Calculated properties

Crystal; Symmetry; Case; Method; Volume [Å³ per atom]; measured
InGa5Bi6; P3m1; -3% biaxial strain in the (0001) plane; PBEsol; 32; -
zinc-blende GaSb; F-43m; -; r2SCAN; 29; -
La2S3; Pnma; -; LDA; 24; volume 25.78 Å³/atom (diffraction)
Nb₂V₃Fe intermetallic; No. 166; -3% (0001) biaxial strain; MS1; 14; -